Calculated properties

Task: estimate the LDA result for a 2D sheet of ordered ZrSe1.5S0.5 (Cm, monoclinic) (1 layer).
Answer: E_vac − E_CBM 5.55 eV

Q: What does HSE06 give for the (10-10) surface of lonsdaleite Ge (6.9 Å film, hydrogen-capped)?
A: The ionization potential is 4.87 eV.

Q: What does PBE give for the (110) surface of L21 Co2FeAl (4.0 Å film)?
A: The net spin moment is 1.20 μB per atom.

In experiments on WSi2 (hexagonal, P6222), the band gap is 0.4 eV (film, resistivity vs temperature).
Task: estimate the r2SCAN+SOC result for the (001) surface of tetragonal WSi2 (I4/mmm) (3.9 Å film).
Answer: calculated bandgap energy 0.00 eV

Task: estimate the PBE result for the point defect V_O^0 (3-fold site) in InCu7O4 (C2/m, monoclinic) (24-atom cell) (remark: doubtful).
Answer: calculated maximum bandgap in the neighbourhood of the Fermi energy 0.419 eV and calculated HOMO-LUMO gap 0.419 eV

Task: estimate the r²SCAN result for a vanadium dopant on a cadmium site in CdHgSTe (P3m1, trigonal) (under +0.8% of biaxial strain in the (0001) plane (on the ordered crystal's own axes), 25% V) (remark: doubtful: the moment doesn't fit the electron count, so bands are partly filled on this k-mesh).
Answer: net spin magnetization integrated over the cell 2.838 μB and largest atomic spin magnetic moment 2.358 μB

Task: estimate the r²SCAN result for ordered AlP0.2As0.8 (Imm2, orthorhombic).
Answer: harmonic average of the effective mass of holes over crystal directions 0.282 m_e

Q: What does PBEsol give for ordered CoGe0.125Si0.875 (R3, rhombohedral) (remark: doubtful: it includes the strain energy of another functional's geometry)?
A: The ΔE_f is -0.65 eV/atom.

Task: estimate the PBE result for Ga2NP (P3m1, trigonal) (under -4.5% of biaxial strain in the (0001) plane) (remark: doubtful).
Answer: electronic density of states near the Fermi level (within about 0.4 eV) 0.092 states/eV per atom

Task: estimate the PBE result for the (100) surface of WMoN2 (Imm2) (5.7 Å film) (remark: doubtful).
Answer: electronic density of states near the Fermi level (within about 0.2 eV) 0.355 states/eV per atom

Experiment gives CdO (Fm-3m) a bulk modulus of 150 GPa (powder, high-pressure X-ray diffraction).
Q: What does r²SCAN give for rock-salt CdO?
A: The bulk modulus B is 149 GPa.

Q: What does PBEsol give for the (10-10) surface of ordered Sc0.5Ga0.5N (R-3m, rhombohedral) (4.5 Å film)?
A: The ionization potential is 3.05 eV.

Q: What does PBE give for the point defect V_B^0 in orthorhombic OsB2 (Pmmn, orthorhombic) (24-atom cell)?
A: The electronic density of states near the Fermi level (within about 0.4 eV) is 0.192 states/eV per atom.

Q: What does PBE give for the (100) surface of MnP-type NiSi (Pnma) (7.7 Å film)?
A: The electronic density of states near the Fermi level (within about 0.2 eV) is 0.553 states/eV per atom.

Task: estimate the PBEsol result for CdZn4S4Se (Cm).
Answer: calculated bandgap energy 1.36 eV

Task: estimate the PET-OMat-S (machine-learned potential) result for a neutral C vacancy in Hf2Ti2CN3 (R-3m) (32-atom cell, from the pure elements).
Answer: defect formation energy 1.94 eV